[r2SCAN+U+rVV10] CrTiF8 (space group P-1): theoretical band gap = 1.50 eV
[r²SCAN] Ti4Mn4Al (space group P3m1): volume = 14.1 A^3/atom
[r2SCAN+U] Cu8Fe4Sc4Ti2O21 (space group P1): volume = 11.8 A^3/atom
[r²SCAN] MnFe5 (space group P6/mmm): volume = 13.7 A^3/atom
[r²SCAN] C14 zirconium dialuminide: ΔHf = -0.61 eV/atom [expt.: formation enthalpy = -147 kJ/mol (298.15 K, value recommended from a review of earlier thermodynamic measurements)]
[r²SCAN] ordered Ba0.4Ca0.6O (space group R-3m): total magnetic moment per atom = 0.00 Bohr magnetons per atom
[r²SCAN] Hf2GeO2 (space group P-1): ΔHf = -2.44 eV/atom
[r²SCAN] La2Rh3Bi2 (space group I213): ΔHf = -0.78 eV/atom
[r²SCAN] NaRuO2F2 (space group P-421c): maximum local magnetic moment = 1.15 μ_B, spontaneous magnetization = 0.00 T, energy change from FM to the most stable non-FM ordering = -182 meV per magnetic atom
[r2SCAN+U] LuCr2Mo5O12 (space group R3) (remark: the magnetic order is undecided): maximum local magnetic moment = 2.45 μ_B, spontaneous magnetization = 0.15 T, energy change from FM to the most stable non-FM ordering = -156.9 meV per magnetic atom
[r2SCAN+rVV10] BiScIrO6 (space group P21/c): total magnetic moment per atom = 0.00 Bohr magnetons per atom
[r²SCAN] Mn3RhH (space group P63/mmc): total magnetic moment per atom = 0.00 Bohr magnetons per atom